DFT results

Crystal  Symmetry  Case  experiment  Functional  Remark  Highest Γ-point phonon frequency [cm^-1]
CuRuNbTa  P2/m  -  -  DFT-PBEsol  without LO-TO splitting  244
ordered Ga0.5Al0.5P  R3m  +0.75% (0001) biaxial strain  -  N12  without LO-TO splitting  444
Fe2LiSiP  I4mm  -  -  SevenNet-l3i5 (machine-learned potential)  without LO-TO splitting  433
SnZn2Cs4Si  Amm2  -  -  DFT-r2SCAN  without LO-TO splitting  336
ScYCO  P63mc  -  -  DFT-r2SCAN  without LO-TO splitting  645
C54 TiGe2  Fddd  -0.5% (001) biaxial strain  -  DFT-PBEsol  without LO-TO splitting  316
rhombohedral Al4C3  R-3m  +1.2% uniaxial deformation along [11-20]  Al4C3 (R-3m): highest zone-centre phonon 864 cm⁻¹ (the highest of six Raman-active modes, at room temperature, by Raman spectroscopy, on a powder)  DFT-r2SCAN  without LO-TO splitting  887
AgPdSc4  Cmmm  -  -  DFT-PBEsol  without LO-TO splitting  219
Bi2Na2O2SSe  P4mm  uniaxially strained by +1.5% along [001], zero transverse strain  -  DFT-PBEsol  without LO-TO splitting  432
NiCo2Ge2  R3m  +0.8% uniaxial deformation along [11-20]  -  SevenNet-l3i5 (machine-learned potential)  without LO-TO splitting  265
ordered PbSe0.8Te0.2  C2/m  -  -  HISS  without LO-TO splitting  138
hcp Ti  -  +1.2% (10-10) biaxial strain  -  EAM (force field)  without LO-TO splitting  304
L10 MgIn  -  -  -  DFT-PBEsol  without LO-TO splitting  200
AlGaZnS4  I-4  -  -  DFT-PBEsol  without LO-TO splitting  445
KFrI2  R-3m  -  -  DFT-PBEsol  without LO-TO splitting  103
ScAlCO  P63mc  -  -  DFT-PBEsol  without LO-TO splitting  806
Hg3MgS2Te2  Amm2  -  -  PET-OMAD-S (machine-learned potential)  without LO-TO splitting  304
CsZn4BiAs2  P4/mmm  +1% uniaxial strain along [001]  -  HISS  without LO-TO splitting  224
3R-MoSe2  R3m  -  MoSe2 (2H, P63/mmc): highest zone-centre phonon 353 cm⁻¹ (few layers, film, 2 layers, 300 K, confocal Raman)  r2SCAN+D3(BJ)  without LO-TO splitting  354
Hf2SnS2Se4  C2  -  -  rVV10  without LO-TO splitting  281
Pd3Al  Pm-3m  -  -  DFT (LDA)  without LO-TO splitting  247
ordered TiS1.5Se0.5  P-3m1  fixed Hf2S3Se cell  -  r2SCAN+D3(BJ)  without LO-TO splitting  329
SnC  P42/mnm  +1% uniaxial strain along [001]  -  DFT-PBEsol  without LO-TO splitting  676
InCu2Sn4  R-3m  -  -  PET-OMAD-S (machine-learned potential)  without LO-TO splitting  155